Ti4CNH2 in #166 was studied in DFT-r2SCAN, where its average volume per atom equals 9.7 Å³/atom.

Within r²SCAN+D4, LuBi3O6 in R3 is found to have an average volume per atom of 15.4 Å³/atom.

Within r²SCAN+rVV10, PtSc6Cl10 in P-1 is found to have an average volume per atom of 23.4 Å³/atom.

NaScIn2F6 in Fm-3m was studied in r²SCAN+rVV10, where its average volume per atom equals 15.4 Å³/atom.

Within r²SCAN+rVV10, KGaCr2O8 in C2/m is found to have an average volume per atom of 14.2 Å³/atom.

As measured, Be2B (Fm-3m) has a volume of 8.49 Å³/atom (diffraction). Within DFT-r2SCAN, antifluorite Be2B in Fm-3m is found to have an average volume per atom of 8.0 Å³/atom.

Within DFT-r2SCAN, Ga2PdCa in #63 is found to have an average volume per atom of 18.9 Å³/atom.

MnPdCuSn in R-3m was studied in DFT-r2SCAN, where its average volume per atom equals 15.7 Å³/atom.

Experimentally, Nb6Ba3Si4O26 (P-62m) has a volume of 14.19 Å³/atom (diffraction). Within DFT-r2SCAN, Nb6Ba3Si4O26 in #157 is found to have an average volume per atom of 14.2 Å³/atom.

Within DFT-r2SCAN, CdSr2Si2O7 in #113 is found to have an average volume per atom of 14.8 Å³/atom.

Within r²SCAN+rVV10, Cu3K3N2 in #166 is found to have an average volume per atom of 17.3 Å³/atom.

In the lab, Sr2CaWO6 (P21/c) shows a volume of 13.84 Å³/atom (293 K, diffraction). Sr2CaWO6 in P21/c was studied in DFT-r2SCAN, where its average volume per atom equals 13.9 Å³/atom.